Computed values

DFT-PBEsol gives FeMn (P4/mmm) (remark: doubtful) an atomic volume of 10 Å^3/atom.

PET-OMat-S (machine-learned potential) predicts that NbFeO<sub>4</sub> (Cmmm) (remark: not the ground state) has a lowest zone-center optical phonon frequency (negative if imaginary) of -101.7 cm^-1.

DFT-PBE predicts that beta-Sn has an a of 5.930 Å, a lattice constant c of 3.227 Å, a density of 6.949 g/cm3 and a mean nearest-neighbour distance of 3.073 Å. Measurements on it find a = 5.82, c = 3.17 Å (white, tetragonal) and a density of 7.28 g/cm³ (body-centred tetragonal).

DFT-PBEsol predicts that YSc3In3N7 (R3m) has an enthalpy of formation of -1.1 eV atom⁻¹.

PBE+D3(BJ) gives AlBNAs (P-6m2) ((0001) biaxial strain, ε<sub>∥</sub> = +1%, ε<sub>⊥</sub> = 0) a mean nearest-neighbour distance of 1.899 Å, a shortest bond length from Al to its first coordination sphere of 1.899 Å and a maximum first-shell bond length around aluminum of 1.899 Å.

PBE+D3 gives SnCd<sub>4</sub>SiO<sub>8</sub> (F-43m) a theoretical energy band gap of 0.4 eV.

SevenNet-l3i5+D3(BJ) (machine-learned potential) gives InAlO3 (R32) (+2% biaxial strain in the (10-10) plane, other dimensions held) a strain-induced change in total energy of 10.85 meV/atom and an average of the two in-plane principal stresses (tension taken as positive) of 7.814 GPa.

hybrid DFT (HSE06) gives TiZrSrBaO<sub>6</sub> (F-43m) a theoretical lowest direct band-gap energy E<sub>dir</sub> of 3.897 eV.

DFT (r2SCAN) predicts that CoPtSi (Pm) has a theoretical energy band gap of 0.0 eV.

DFT-PBEsol predicts that Zr<sub>2</sub>NbSiO<sub>8</sub> (I-4) has an enthalpy of formation of -3.1 eV atom⁻¹.

DFT-PBEsol predicts that MnPtNi6 (Fm-3m) (+1.2% biaxial strain in the (111) plane) has a mean density of states in a window of roughly ±0.2 eV centred on E<sub>F</sub> of 1.189 states/eV per atom, a spin polarization near E<sub>F</sub> of -44.23 %, a highest spin moment of any atom of 3.470 μ_B, a strain-induced change in total energy of 4.380 meV/atom and an average of the two in-plane principal stresses (tension taken as positive) of 5.181 GPa.

DFT-PBEsol predicts that GaCu<sub>3</sub>Ni<sub>3</sub>Ta (Pmmm) (ε_[100] = -2.4%, uniaxial) has a mean density of states in a window of roughly ±0.2 eV centred on E<sub>F</sub> of 1.049 states/eV per atom and a strain-induced change in total energy of 1.613 meV/atom.

MACE-MPA-0 (machine-learned potential) predicts that Al<sub>3</sub>YN<sub>4</sub> (R-3m) has an atomic volume of 10 Å^3/atom.

DFT-PBEsol predicts that ZnMgO<sub>2</sub> (R3m) ((0001) plane strained biaxially by -1.2%) (remark: without LO-TO splitting) has a highest phonon wavenumber at q = 0 (without LO–TO splitting) of 549 cm^-1.

DFT-PBEsol gives WMoN2 (P3m1) a mean density of states in a window of roughly ±0.4 eV centred on E<sub>F</sub> of 0.383 states/eV per atom.

HSE06@PBE gives SnZrSrCaO<sub>6</sub> (F-43m) a theoretical lowest direct band-gap energy E<sub>dir</sub> of 5.644 eV.

DFT-PBE predicts that βII-VLi<sub>3</sub>O<sub>4</sub> has an a of 6.349 Å, a b of 5.473 Å, a lattice constant c of 5.003 Å, a density of 2.594 g/cm3 and a mean nearest-neighbour distance of 1.821 Å. In the lab, it shows a = 6.336, b = 5.456, c = 4.96 Å (powder X-ray diffraction, on the paper's own axes).

DFT (r2SCAN) gives Tl<sub>2</sub>KAsO<sub>4</sub> (I-42m) a direction-averaged hole mass m<sub>h</sub> (harmonic mean) of 0.456 m₀.

PET-OMat-S+D3(BJ) (machine-learned potential) predicts that GaIn<sub>3</sub>Se<sub>4</sub> (P3m1) (ε_[1-100] = +1.2%, uniaxial) has an atomic volume of 28 Å^3/atom.

DFT-PBEsol predicts that Ir2PtPdSi4 (Pm) (+0.8% biaxial strain in the (001) plane) has a mean density of states in a window of roughly ±0.2 eV centred on E<sub>F</sub> of 0.167 states/eV per atom, a strain-induced change in total energy of 1.919 meV/atom and an average of the two in-plane principal stresses (tension taken as positive) of 2.744 GPa.

MACE-MPA-0 (machine-learned potential) predicts that Hf2GeO6 (P-3m1) has a stiffness matrix element C44 of 180.8 GPa, a Voigt-Reuss-Hill Poisson ratio ν<sub>VRH</sub> of 0.320, a polycrystalline longitudinal sound velocity of 6.191 km/s, a polycrystalline shear wave velocity of 3.185 km/s and a θ<sub>D</sub> from the mean sound velocity of 487.0 K.

DFT-PBEsol predicts that HfZrCN (P3m1) (+2.4% uniaxial strain along [1-100]) has a mean density of states in a window of roughly ±0.2 eV centred on E<sub>F</sub> of 0.333 states/eV per atom, an average band velocity magnitude at E<sub>F</sub> of 4.913 10⁵ m/s, a strain-induced change in total energy of 8.826 meV/atom and a uniaxial stress (+ tensile, − compressive) of 9.754 GPa.

r2SCAN+D3(BJ) gives Sn<sub>2</sub>TiS<sub>4</sub>Se<sub>2</sub> (P3m1) (+6.75% shear, axes [1-100] and [0001]) a strain-induced change in total energy of 3.757 meV/atom and a shear stress τ of 0.825 GPa.

DFT-PBEsol gives AlScLa<sub>2</sub>O<sub>6</sub> (P4/mmm) (at p = 6 GPa) an atomic volume of 12 Å^3/atom.

DFT-PBEsol gives SnFe<sub>2</sub>Si (P-6m2) a mean density of states in a window of roughly ±0.4 eV centred on E<sub>F</sub> of 0.769 states/eV per atom, a spin polarization near E<sub>F</sub> of -52.06 % and a highest spin moment of any atom of 1.486 μ_B.

HSE06@PBE predicts that Ba2HfZrO6 (P4/mmm) has a theoretical lowest direct band-gap energy E<sub>dir</sub> of 5.234 eV.

DFT-PBE gives Si<sub>2</sub>GeSn (P-4m2) (ε_[110] = -1.6%, uniaxial) an atomic volume of 25 Å^3/atom.

rev-vdW-DF2 gives AlBSb2 (Pmma) an atomic volume of 26 Å^3/atom.

rev-vdW-DF2 gives wurtzite ZnS (P63mc) (started as wurtzite) (remark: doubtful: it includes the strain energy of another functional's geometry) an energy relative to the P63mc (form 1) phase of 3.63 meV/atom.

EAM (force field) predicts that CuNi<sub>2</sub>Co (P2/m) has a bulk modulus B of 168 GPa.

PBE+U gives CrZnNa<sub>2</sub>F<sub>7</sub> (Imma) a total magnetic moment per atom of 0.3 μB per atom.

DFT (r2SCAN) gives Sn<sub>2</sub>Mo (P6<sub>2</sub>22) a stiffness matrix element C33 of 272.7 GPa, a stiffness matrix element C44 of 77.44 GPa, a Voigt-Reuss-Hill Poisson ratio ν<sub>VRH</sub> of 0.252, a polycrystalline longitudinal sound velocity of 5.071 km/s, a polycrystalline shear wave velocity of 2.921 km/s and a θ<sub>D</sub> from the mean sound velocity of 359.0 K.